Simulation summary

ordered Sn<sub>0.1</sub>Ge<sub>0.1</sub>Si<sub>0.8</sub> in Imm2, No. 44 (+2% uniaxial strain along [001], other dimensions held) was studied in GFN1-xTB (tight binding), where its theoretical smallest direct gap equals 0.284 eV.
VCo2Pb in I4/mmm (on the lattice of VCo2Ge) was studied in HSE12s, where its magnetic moment equals 1.14 μB/atom.
Within TPSS, V<sub>4</sub>MnIr<sub>5</sub> in P4/mmm, No. 123 is found to have a density of states within about 0.2 eV of the Fermi level of 1.133 states/eV per atom, a spin polarisation near the Fermi level of 6.86 % and a largest spin moment on one atom of 2.986 μB.
Pb<sub>2</sub>Al<sub>2</sub>O<sub>5</sub> in Immm, No. 71 was studied in r²SCAN, where its formation energy equals -1.97 eV/atom.
Sr3Bi2S4Te2 in R-3m was studied in r2SCAN+D3(BJ), where its formation energy equals -1.56 eV/atom.
CIN in Pmmn was studied in PET-MAD-S 1.6+D3(BJ) (machine-learned potential) (remark: doubtful: it relaxed to a cell whose proportions differ from the given one's by over 8%), where its volume equals 26.1 Å³/atom.
Within GGA-PBEsol, NbAlHfN3 in No. 156 is found to have a density of states within about 0.2 eV of the Fermi level of 0.180 states/eV per atom.
Within PET-OMat-S (machine-learned potential), Zr<sub>3</sub>Pt<sub>2</sub>Si<sub>4</sub> in C2/m, No. 12 (+0.75% biaxial strain in the (010) plane) is found to have an energy relative to the unstrained cell of 1.085 meV/atom and a mean in-plane stress, positive in tension of 1.377 GPa.
Cu<sub>2</sub>ZnCdGa<sub>2</sub>S<sub>6</sub> in P1, No. 1 (-2.4% biaxial strain in the (001) plane) was studied in r2SCAN+D3(BJ), where its hole mass (harmonic mean over directions) equals 0.548 m_e, its energy relative to the unstrained cell equals 11.39 meV/atom and its mean in-plane stress, positive in tension equals -3.965 GPa.
WRuIr2O8 in Cmm2 (+2% uniaxial strain along [100]) was studied in r²SCAN, where its longest distance from Ru to its first shell of neighbours equals 2.042 Å.
Nb4Pb4BiSb3 in I4mm was studied in PET-OMat-S (machine-learned potential), where its bulk modulus equals 89 GPa.
Rb<sub>2</sub>LiAuH<sub>6</sub> in I4/mmm, No. 139 (-1% uniaxial strain along [100]) was studied in GGA-PBEsol, where its energy relative to the unstrained cell equals 0.192 meV/atom and its uniaxial stress, positive in tension equals -0.296 GPa.
Within PET-OMat-S (machine-learned potential), rhombohedral perovskite LaCoO<sub>3</sub> (+0.5% biaxial strain in the (0001) plane) is found to have a volume of 11.6 Å³/atom. Experiment gives unstrained LaCoO3 (Pm-3m) a volume of 11.15 Å³/atom (diffraction).
InZnVF6 in P312 (no spin) was studied in LDA, where its volume equals 14.5 Å³/atom.
Within rev-vdW-DF2, NbMoSe4 in P-3m1 (-1% uniaxial strain along [11-20]) is found to have a volume of 21.1 Å³/atom.
Within SevenNet-l3i5 (machine-learned potential), CoNi<sub>2</sub>Ge in P4/mmm, No. 123 is found to have a bulk modulus of 193 GPa.
Within GGA-PBEsol, Mn<sub>5</sub>Ga<sub>2</sub>Ge in I-4m2, No. 119 (-1% biaxial strain in the (001) plane) (remark: not the ground state) is found to have a theoretical band gap of 0.00 eV.
Within r²SCAN, Ti<sub>2</sub>Co<sub>2</sub>Ag in P4/mbm, No. 127 is found to have a volume of 13.8 Å³/atom.
Within SevenNet-0 (machine-learned potential), W<sub>2</sub>B<sub>3</sub> in Imm2, No. 44 (+1% biaxial strain in the (100) plane) is found to have an energy relative to the unstrained cell of 1.866 meV/atom and a mean in-plane stress, positive in tension of 2.909 GPa.
Within HSE06, InSb in Pmna, No. 53 is found to have a formation energy of 0.10 eV/atom. Experiment gives InSb (cubic, F-43m) a formation enthalpy of -30.5 kJ/mol (298 K).
Within MACE-MPA-0 (machine-learned potential), SrRuAl2 in Cmcm is found to have a bulk modulus of 51 GPa.
Within GGA-PBEsol, Ti<sub>6</sub>W<sub>5</sub>Rh in Immm, No. 71 is found to have a volume of 15.3 Å³/atom.
FeIn<sub>2</sub> in Fddd, No. 70 was studied in PBEsol+SOC (remark: not the ground state), where its magnetic moment equals 0.61 μB/atom.
TaCoNiPt in F-43m, No. 216 was studied in GGA-PBEsol (remark: without LO-TO splitting), where its highest zone-center phonon equals 217 cm-1.